Computed values

When the (010) facet of Cs2PdAuO4 [Amm2, No. 38] (5.2 Å thick) is calculated with BLYP, the density of electronic states g(E) within roughly 0.2 eV on either side of the Fermi level is 0.745 states/eV per atom. When the (10-10) facet of Ti3Al [P63/mmc, No. 194] (14.8 Å thick) is calculated with DFT-LDA (remark: doubtful: it includes the strain energy of another functional's geometry), the surface energy is 2.33 J m-2. We ran HSE12s on Sc3TlB [Pm-3m, No. 221] and found that its density of electronic states g(E) within roughly 0.4 eV on either side of the Fermi level is 0.653 states/eV per atom. We ran r2SCAN meta-GGA on a (100) surface slab of TiFePt2 (~8 Å thick ({110} of the parent tetragonal lattice), outermost Fe replaced by Ni) (remark: doubtful) and found that its density of electronic states g(E) within roughly 0.2 eV on either side of the Fermi level is 0.754 states/eV per atom, its spin polarisation of the electronic states near the Fermi level is -48.16 % and its largest atomic spin magnetic moment is 2.902 μ_B. When Po6Bi4As2Se3 [C2/m, No. 12] is calculated with r2SCAN+D3(BJ), the ΔH_mix relative to Po2As2Se (R-3m) and Po2Bi2Se (R-3m) is 10.90 meV atom⁻¹. When Au3Cu2 [Fmmm] is calculated with rVV10, the density of electronic states g(E) within roughly 0.4 eV on either side of the Fermi level is 0.292 states/eV per atom. When the (101) facet of MgHf4Zn [P4/mmm, No. 123] (12.2 Å thick) is calculated with HSEsol, the density of electronic states g(E) within roughly 0.2 eV on either side of the Fermi level is 0.560 states/eV per atom. When W substituting for Sn in D019 Fe3Sn [P63/mmc] (1 in 6) is calculated with DFT (PBEsol), the density of electronic states g(E) within roughly 0.4 eV on either side of the Fermi level is 0.934 states/eV per atom, the spin polarisation of the electronic states near the Fermi level is -25.96 %, the total spin moment m_s of the cell is 34.2 μ_B and the largest atomic spin magnetic moment is 2.174 μ_B. When an Ir substitutional on Ta (IrTa) in Ta2O5 [Cmmm, No. 65] (1 out of 8) is calculated with HSE06 hybrid DFT (remark: doubtful: differences from other cells or methods may come from unequal k-meshes, smearings or other settings), the largest atomic spin magnetic moment is 0.895 μ_B. We ran DFT (PBEsol) on the (100) facet of Al2S3 [C2/m, No. 12] (14.9 Å thick) and found that its electron affinity χ is 4.50 eV. We ran DFT (PBEsol) on a neutral In vacancy (VIn) in La3InSn3 [P-1, No. 2] (vs. pure elements, 28 atoms/cell) and found that its formation energy E_f is 1.05 eV. We ran r2SCAN+rVV10 on a neutral F vacancy (Vac_{F}) (2-fold site) in VInSbF6 [P3, No. 143] (vs. pure elements, 27 atoms/cell) and found that its formation energy E_f is 4.33 eV. We ran r2SCAN meta-GGA on Cd4ZnSSe4 [R3m] and found that its m_h* (harmonic average over directions) is 0.294 m₀. We ran EAM (force field) on Co2PtNi2 [C2/m] and found that its polycrystalline shear modulus in the Voigt-Reuss-Hill approximation is 62.76 GPa, its VRH-averaged elastic modulus E is 170.0 GPa, its ν (Hill average) is 0.355, its speed of sound (longitudinal, polycrystalline) is 4.732 km/s, its polycrystalline shear wave velocity is 2.246 km/s and its Debye temperature from elastic wave velocities is 333.4 K. We ran HSE06 hybrid DFT on the (110) facet of monoclinic AlNbO4 (7.2 Å thick) and found that its calculated lowest direct band-gap energy E_dir is 5.424 eV. We ran HSE06 hybrid DFT on the (100) surface of PtCuAl4 [C2/m] (6.7 Å film) and found that its density of electronic states g(E) within roughly 0.2 eV on either side of the Fermi level is 0.454 states/eV per atom. When Na2NiPbO4 [P2/m, No. 10] is calculated with HSE06 hybrid DFT (remark: doubtful), the calculated maximum gap around the Fermi energy is 2.068 eV. When a neutral Pt vacancy (VPt) (next to 3 Al, 4 Pt, 3 Sc and 1 Y) in YScPt4Al2 [P-6m2, No. 187] (vs. pure elements, 32 atoms/cell) is calculated with r2SCAN+SOC (remark: doubtful: it includes the strain energy of another functional's geometry), the formation energy E_f is 2.39 eV. When the (110) facet of Y2RuNi [P4/mmm, No. 123] (11.9 Å thick) is calculated with HSE06 hybrid DFT (remark: doubtful: it includes the strain energy of another functional's geometry), the surface energy is 1.57 J m-2. We ran r2SCAN meta-GGA on the (10-10) facet of 4H-SiC (H-passivated thin film, t = 8.0 Å) and found that its distance between the slab's top and bottom atomic planes, not counting H is 7.073 Å and its shortest distance between non-H atoms is 1.871 Å. We ran DFT-LDA on a two-dimensional (2D) nanosheet of TaPtSe3Te [Cm, No. 8] (3-layer-thick film) and found that its density of electronic states g(E) within roughly 0.2 eV on either side of the Fermi level is 0.563 states/eV per atom. We ran HISS on the (010) facet of BaMgAl2Si [Imm2, No. 44] (9.2 Å thick) (remark: doubtful) and found that its density of electronic states g(E) within roughly 0.2 eV on either side of the Fermi level is 0.521 states/eV per atom. We ran r2SCAN meta-GGA on Heusler NbCo2Al [Fm-3m, No. 225] and found that its density of electronic states g(E) within roughly 0.4 eV on either side of the Fermi level is 0.246 states/eV per atom, its spin polarisation of the electronic states near the Fermi level is 89.99 % and its largest atomic spin magnetic moment is 1.185 μ_B. In experiments on NbCo2Al (Fm-3m), the ordered moment is 0.67 μB (for Co). When Ti2Ru3Ni2Al3 [P4mm, No. 99] is calculated with PET-OMat-S (machine-learned potential), the E_form is -0.69 eV atom⁻¹. When the (100) facet of MgHg2SSe2 [Cmc21, No. 36] (12.7 Å thick) is calculated with DFT (PBEsol), the electron affinity χ is 4.70 eV. When H4CoO2Br2 [C2/m, No. 12] is calculated with SCAN+rVV10, the largest atomic spin magnetic moment is 2.638 μ_B. We ran r2SCAN+rVV10 on the (001) facet of IrAsTe [P213, No. 198] (6.2 Å thick) and found that its surface energy is 1.29 J m-2. We ran HISS on CaLaPdCu [Pm] and found that its density of electronic states g(E) within roughly 0.4 eV on either side of the Fermi level is 0.542 states/eV per atom. We ran HISS on Mn substituting for Ti (site 2 of 3) in Ti3TaGa2N2 [P3m1] (1 in 12) (remark: doubtful: the cell isn't fully relaxed) and found that its density of electronic states g(E) within roughly 0.4 eV on either side of the Fermi level is 0.290 states/eV per atom, its spin polarisation of the electronic states near the Fermi level is -10.31 %, its total spin moment m_s of the cell is 2.675 μ_B and its largest atomic spin magnetic moment is 4.046 μ_B. When In2GaP3 [R3, No. 146] is calculated with r2SCAN meta-GGA, the cell parameter a is 7.027 Å and the c is 20.06 Å. We ran r2SCAN meta-GGA on the (100) facet of Mn3Pd7 [C2/m, No. 12] (13.6 Å thick) (remark: not the ground state) and found that its density of electronic states g(E) within roughly 0.2 eV on either side of the Fermi level is 0.596 states/eV per atom, its spin polarisation of the electronic states near the Fermi level is -25.54 % and its largest atomic spin magnetic moment is 4.284 μ_B. We ran HSE06 hybrid DFT on the (010) facet of CaLaNiCu [Amm2, No. 38] (7.9 Å thick) and found that its workfunction is 3.03 eV.